SrGeO3 (Pm-3m): calculated and measured properties

Static dielectric constant. Calculations give 19.1 with HSEsol, 17.9 with r2SCAN0, 19.8 with r2SCAN+D4, 19.3 with r2SCAN+rVV10, 20.9 with hybrid DFT (HSE06), 24.1 with revPBE+D3, 19.4 with r2SCAN+D3, 21.1 with DFT (LDA), 25.3 with B3LYP, 20.4 with DFT (r2SCAN), 23.3 with DFT (PBEsol), 18.4 with HSE06+D3, 20.8 with PBE0 and 19.2 with r2SCANh. In the lab it is 100 (perovskite, approximate, powder compact, capacitance at 100 kHz, decompressed high-pressure phase, far-IR reflectivity and capacitance).

Bulk modulus. Calculations give 142 GPa with RPBE, 134 GPa with vdW-DF2, 209 GPa with HSEsol, 180 GPa with revTPSS, 174 GPa with vdW-DF3-opt2, 209 GPa with RPA, on the r2SCAN structure, 180 GPa with DFT (PBEsol), 196 GPa with PBE0, 193 GPa with DFT (r2SCAN), 159 GPa with DFT (PBE), 166 GPa with revPBE+D3, 199 GPa with DFT (LDA), 178 GPa with vdW-DF-cx and 194 GPa with hybrid DFT (HSE06). Experiment gives 203 GPa (powder, synchrotron X-ray diffraction at 22-55 GPa).

Band gap. Calculations give 0.00 eV with optB88-vdW, 1.98 eV with r2SCANh, 2.01 eV with hybrid DFT (HSE06), 0.95 eV with DFT (r2SCAN), 0.09 eV with optB86b-vdW, 0.24 eV with AM05, 0.00 eV with DFT (PBE), 0.54 eV with MS2, 3.04 eV with HISS, 0.12 eV with revPBE+D3, 2.80 eV with PBE0, 0.55 eV with DFT (LDA), 2.57 eV with GW (G0W0@r2SCAN) and 0.23 eV with DFT (PBEsol). Experiment gives 2.7 eV (cubic perovskite) and 2.8 eV (cubic perovskite).

Direct gap. Calculations give 1.29 eV with MS2, 1.08 eV with revTPSS, 1.78 eV with LAK, 2.73 eV with hybrid DFT (HSE06), 2.54 eV with B3LYP, 0.85 eV with vdW-DF3-opt2, 0.83 eV with PBE+D3, 3.31 eV with GW (G0W0@r2SCAN), 1.80 eV with r2SCAN+D4, 1.33 eV with DFT (LDA), 3.51 eV with PBE0, 0.85 eV with optB86b-vdW, 1.00 eV with DFT (PBEsol) and 1.71 eV with DFT (r2SCAN). Measurements give 3.5 eV (smallest direct gap, cubic perovskite).